* cubic Ba2LaIrO6 [Fm-3m]: GGA-PBE theoretical band gap Eg 0.0 eV
* tetragonal NbW [I4_1/amd]: r2SCAN meta-GGA (remark: doubtful: it includes the strain energy of another functional's geometry) E_form 0.0 eV per atom
* lead(II) telluride, sheet: HSE06@PBE theoretical band gap Eg 1.5 eV
* Ga2BP3 [Imm2], -3% biaxial strain in the (001) plane: RPBE theoretical band gap Eg 0.6 eV
* hexagonal ordered CaS0.5Se0.5 [P-6m2]: GGA-PBEsol V/N 29 Å³ per atom
* trigonal ordered HgSe0.5Te0.5 [P3m1]: revPBE theoretical band gap Eg 0.0 eV
* rhombohedral Zr4CN3 [R-3m], (10-10) plane strained biaxially by +1.5%: PET-OMAD-S (machine-learned potential) V/N 12 Å³ per atom
* ScZnAlO4 [R3m], +1.5% biaxial strain in the (0001) plane, other dimensions held: GGA-PBE theoretical band gap Eg 3.5 eV
* TiSi2-type titanium digermanide, (001) plane strained biaxially by -1.5%: r2SCAN meta-GGA unit cell dimension a 4.969 Å, unit-cell parameter b 8.493 Å, c-axis length 8.798 Å, density 6.910 g/cm^3, average distance from each atom to its closest neighbor 2.622 Å, minimum distance from Ge to its nearest neighbors 2.622 Å; vs measured: TiGe2 (Fddd): a = 8.611, b = 5.031, c = 8.789 Å (powder XRD, on the paper's own axes); unstrained TiGe2 (TiSi2 type, Fddd): density = 6.69 g/cm³ (X-ray)
* orthorhombic PdAuBi8 [C222], (100) plane strained biaxially by -3%: GGA-PBEsol density of states N(E) averaged over approximately EF ± 0.2 eV 0.573 states/eV per atom, strain energy 13.07 meV/atom, average in-plane stress (σxx + σyy)/2 (tensile > 0) -2.598 GPa
* monoclinic ordered TiSi0.75Ge0.25 [P2/m]: DFT-LDA density of states N(E) averaged over approximately EF ± 0.2 eV 0.546 states/eV per atom
* Hf3TiO8 [Pm-3m]: r2SCAN+rVV10 V/N 10 Å³ per atom